When lanthanum oxybromide (space group P4/nmm) is calculated with PBEsol, the lattice parameter a is 4.111 Å and the lattice parameter c is 7.356 Å. When it is measured, a = 4.162, c = 7.381 Å (tetragonal layered, powder XRD).

We ran PBEsol on EuF3 (space group Pnma) and found that its lattice parameter a is 6.592 Å, its lattice parameter b is 6.995 Å and its lattice parameter c is 4.357 Å. Experiment gives it a = 6.623, b = 7.018, c = 4.396 Å (293 K, X-ray diffraction, on the paper's own axes).

When rocksalt strontium sulphide is calculated with HSE06, the lattice parameter a is 6.030 Å. Measurements on SrS (Fm-3m) find a = 6.02 Å (298 K).

When C14 Laves phase Fe2Nb (space group P63/mmc) is calculated with rVV10, the lattice parameter a is 4.793 Å and the lattice parameter c is 7.911 Å. In the lab, it shows a = 4.845, c = 7.893 Å (C14).